First-principles data

VW3S7Te [P3m1]; PBEsol+SOC; net magnetic moment: 0.06 μB per atom
HgCrF6 [R-3]; optPBE-vdW; net magnetic moment: 0.25 μB per atom
BaSrCo4O8 [P-3], uniaxial strain ε = -1.5% along [0001]; r2SCAN; net magnetic moment: 0.00 μB per atom
Co2Pt2Fe [Imm2]; r2SCAN; net magnetic moment: 1.47 μB per atom
RuCo6Ni [P4/mmm]; AM05; net magnetic moment: 1.27 μB per atom
MoAu5 [Cmmm]; r2SCAN (remark: not the ground state); net magnetic moment: 0.51 μB per atom
PdFe [Pm-3m]; r2SCAN (remark: not the ground state); net magnetic moment: 1.77 μB per atom [experimental value: Fe0.5Pd0.5 (alloy, Fm-3m): saturation moment per atom 1.586 μB]
VWS3Se [R3m]; rMS-RPBEl; net magnetic moment: 0.16 μB per atom
MnCoFe2Ni2 [P2/m]; BLYP; net magnetic moment: 1.17 μB per atom
Fe3Pb [P4mm]; mBEEF (remark: not the ground state); net magnetic moment: 0.00 μB per atom
Co2Pt2Cu3 [I4mm]; PBEsol; net magnetic moment: 0.58 μB per atom
Ni3In [P63/mmc], external pressure of 4 GPa; BEEF-vdW; net magnetic moment: 0.12 μB per atom
CoPt3Ni4 [Imm2], (100) in-plane biaxial strain of +2%, no out-of-plane cell relaxation; HISS; net magnetic moment: 0.83 μB per atom
AgMnS2 [P63/mmc]; v2-sregTM; net magnetic moment: 0.51 μB per atom
MnB2 (manganese diboride) [P6/mmm]; LDA (remark: not the ground state); net magnetic moment: 0.57 μB per atom [experimental value: saturation moment per atom 0.0833 μB (AlB2 type, bulk magnetic measurements)]
Cr5Ir [P4/mmm], external pressure of 4 GPa; SCAN+rVV10 (remark: doubtful); net magnetic moment: 0.45 μB per atom